Computed values

compound  space group  case  expt.  theory  remark  calculated electronic band gap [eV]
Co2Al3  P-3m1  same cell size and shape as Co2Ga3  -  HSE06  -  0.00
Sc6Mn3AlGa2C3  C2/m  uniaxial ε_[100] = -2.4%, ε_⊥ = 0  -  PBEsol  -  0.00
CsSrH3  Pm-3m  +2% uniaxial strain along [001], other dimensions held  -  GW (G0W0@PBE)  -  4.90
HfZr2VN4  Cm  -0.75% uniaxial strain along [100]  -  HISS  -  0.00
CuSiS2Se  C2/m  -  -  EV93  -  0.00
CaAg2Sn2  I4/mmm  -  -  HSE06  -  0.00
BaHfAsPO8  Cm  -  -  AM05  -  4.49
NiPtF6  R-3  -  -  B3LYP  -  4.32
Pb5SSeTe3  R3m  -  -  HSE06  -  1.10
cesium metaniobate (CsNbO3)  P4mm  -  -  r2SCANh  -  2.88
SnSc6Te10  R-3m  -  -  HSE06+D3(BJ)  -  0.60
Mg2CuAlTe4  I-42m  -  -  DD-r2SCANH  -  2.73
Pb2MnMoO6  I4/m  -  -  HSE06  doubtful  0.00
Cd3AsCl3  Pm  -  -  DD-RSH-CAM  -  2.43
cadmium silicon diphosphide (CdSiP2)  I-42d  -  band gap 2.25 eV  MS1  -  1.81
TiNbGe2Si2  C2  -0.8% uniaxial strain along [010]  -  PBEsol  -  0.00
Pb5SnZnSe7  R3m  -  -  HSE06  -  0.59
Fe2Al  P-3m1  -  -  PBEsol  -  0.00
MgZn2O3  P3m1  +1.2% [11-20] uniaxial strain  MgZn2O3 (alloy, P63mc): band gap 3.99 eV (film, optical transmission)  HSE06  -  2.78
MgAgPt3Si  R3m  -  -  HSE06  -  0.00
InCoS2  R-3m  same cell size and shape as AuCoS2  -  r2SCAN  -  0.00
NaSrGeNbO6  F-43m  -  -  DD-PBE0  -  5.05
L21 NbCo2Sn  -  -  -  r2SCAN  -  0.00
GeCl2F2  Fdd2  -  -  evGW@r2SCAN  -  9.81
C2Cl4N3P  Cmcm  -  -  HISS  -  5.47
V3WSi2C6  P3m1  -  -  BEEF-vdW  -  0.00
YZr2Ge4  Immm  -  -  HISS+SOC  -  0.00
CrCo2Ni9  P4/mmm  -  -  HSE06  -  0.00
Ca3Sc3Sn2TaO14  P321  under an applied pressure of 12 GPa  -  HSE06  -  4.89
SrZnF4  I41/a  +0.5% biaxial strain in the (100) plane  -  SCAN  -  5.80
K2FeSe2O6  R-3m  -  -  PBEsol  -  0.15
Eu4Sb2O  I4/mmm  -  -  HSE06  -  0.00